{"formula": "tetragonal Ti₂CoCu", "sg": "No. 99", "case": "neutral Ti vacancy defect (site 3 of 6), 48-atom cell, chemical potentials of the pure elements", "xc": "PBEsol", "defect formation energy [eV]": 2.96}
{"formula": "orthorhombic La₄Cu₄As₃P", "sg": "No. 44", "xc": "BEEF-vdW", "remark": "doubtful: it includes the strain energy of another functional's geometry", "mixing energy relative to LaCuP and LaCuAs in the P63/mmc structure [meV atom⁻¹]": 2.855}
{"formula": "AgCo₂NiF₈", "case": "(010) slab, film thickness ~10 Å, plane indexed on the ordered lattice, H replacing the outermost F atoms", "xc": "PBEsol", "vacuum work function [eV]": 5.08}
{"formula": "tetragonal CeCd₃", "sg": "No. 139", "xc": "LDA", "electronic density of states near the Fermi level (within about 0.4 eV) [states/eV per atom]": 2.475, "spin polarisation of the electronic states near the Fermi level [%]": 54.60, "max. atomic spin moment m_s [μB]": 0.706}
{"formula": "orthorhombic Sn₂GeSi", "sg": "No. 40", "case": "(010) surface plane, 12.1 Å film with H-terminated surfaces", "xc": "r2SCAN", "E_vac − E_CBM [eV]": 4.10}
{"formula": "tetragonal FeCo₃Ga₄", "sg": "No. 123", "xc": "r2SCAN", "remark": "doubtful", "electronic density of states near the Fermi level (within about 0.4 eV) [states/eV per atom]": 0.479, "spin polarisation of the electronic states near the Fermi level [%]": -15.31, "max. atomic spin moment m_s [μB]": 2.666}
{"formula": "monoclinic PtCuZn₃", "sg": "No. 15", "case": "(001) surface plane, d_slab = 6.5 Å", "xc": "r2SCAN", "calculated VBM–CBM gap [eV]": 0.00}
{"formula": "monoclinic SnGe₂Si₉", "sg": "No. 8", "case": "Pb incorporated on the Sn sublattice, substitution level 1/4", "xc": "PBEsol", "remark": "doubtful: it relaxed to a cell whose proportions differ from the given one's by over 8%", "ΔE_sub [eV]": 0.79}
{"formula": "Cd4Zn4SSe7", "sg": "P3m1", "case": "neutral F interstitial, 48-atom cell, from the pure elements", "xc": "r2SCAN+D3(BJ)-ATM", "defect formation energy [eV]": -1.86}
{"formula": "trigonal CuRhF₆", "sg": "No. 163", "case": "neutral Rh-on-Cu antisite defect, 48 atoms per supercell", "xc": "r2SCAN", "mean radial shift ⟨Δr⟩ of the defect's first neighbours (negative if inward) [Å]": 0.031, "maximum change in position of a host atom [Å]": 0.065}
{"formula": "monoclinic CuInGa₃", "sg": "No. 11", "case": "(010) surface plane, d_slab = 7.8 Å", "xc": "PBEsol", "vacuum work function [eV]": 4.33}
{"formula": "hexagonal URhSn", "sg": "No. 189", "xc": "PBEsol", "electronic density of states near the Fermi level (within about 0.4 eV) [states/eV per atom]": 1.935, "spin polarisation of the electronic states near the Fermi level [%]": 78.97, "max. atomic spin moment m_s [μB]": 1.899, "expt.": "ordered moment 2.1 μB (for U, neutron scattering)"}
{"formula": "ZrTiC", "sg": "C2/m", "case": "(001) surface, 10.8 Å film", "xc": "SOGGA", "vacuum work function [eV]": 3.22}
{"formula": "gamma-CuTi-type TiAg", "case": "Sn incorporated on the Ag sublattice, substitution level 1/16", "xc": "LDA", "remark": "doubtful: it includes the strain energy of another functional's geometry", "ΔE_sub [eV]": -0.29}
{"formula": "TaNbMoCr", "sg": "F-43m", "case": "(110) surface, 4.4 Å film", "xc": "r2SCAN", "electronic density of states near the Fermi level (within about 0.2 eV) [states/eV per atom]": 1.409}
{"formula": "Mg2GeSiN4", "sg": "Pmn21", "case": "(010) surface, 11.4 Å film", "xc": "HSE06", "calculated E_g^dir [eV]": 3.182}